Simulation summary

compound  symmetry  system  method  result  experiment
Th-Al compound Th3Al2  P4/mbm  -  PET-MAD-S 1.6 (machine-learned potential)  cell volume per atom 27.7 Å3/atom  -
tin platinum selenide (SnPtSe4)  -  free-standing 2D crystal, under an in-plane biaxial strain of +1%  GGA-PBEsol  electron affinity χ 4.66 eV  -
rock-salt aluminum arsenide  -  -  revPBE+D3(BJ)  cell volume per atom 17.4 Å3/atom  AlAs (F-43m): volume = 22.67 Å³/atom (diffraction)
Ti-Ta-Co compound TiTa2Co9  P4/mmm  at 7.5 GPa  WC  electronic density of states near the Fermi level (within about 0.4 eV) 1.066 states/eV per atom  -
Co2SnPO7  Cm  -  PBE+U  largest local magnetic moment (spin contribution) 2.940 Bohr magnetons  -
lithium hafnium oxide (Li8HfO6)  R-3  under biaxial strain of +3.6% in the (0001) plane, other dimensions fixed  GGA-PBEsol  ⟨dNN⟩ 1.989 Å; shortest Li nearest-neighbour distance 1.951 Å; distance from lithium to the furthest atom in its first coordination sphere 2.687 Å  -
zinc sulfate (ZnSO4)  F-43m  -  GGA-PBE  lattice parameter a 7.859 Å; crystal density 2.209 g/cm³; ⟨dNN⟩ 1.550 Å; shortest O nearest-neighbour distance 1.474 Å; distance from oxygen to the furthest atom in its first coordination sphere 1.474 Å  ZnSO4 (zinkosite, Pnma): density = 3.883 g/cm³ (298 K)
Ge2Sc2S2Te3  Cm  at 1.5 GPa  HSE  computed lowest direct band-gap energy E_dir 1.126 eV  -
hafnium tungsten molybdenum silicide (Hf2WMoSi8)  Cmm2  lattice fixed to that of Ta2WMoSi8  GGA-PBEsol  electronic density of states near the Fermi level (within about 0.4 eV) 0.372 states/eV per atom  -
CdZnS2  P3m1  P3m1 order with 12% unlike pairs  Stillinger-Weber (force field)  energy relative to the P3m1 ordering with 25% unlike pairs -0.196 meV/atom  -
WV5N6  C2/m  -  MACE-MPA-0 (machine-learned potential)  minimum optical phonon frequency ω_min at the Γ point (imaginary modes negative) 91.74 cm⁻¹  -
InGaSe2  I222  +3.6% biaxial strain in the (001) plane, other dimensions held  r²SCAN  total energy per atom referenced to zero strain 14.60 meV/atom; mean biaxial stress (tension positive) 2.386 GPa  -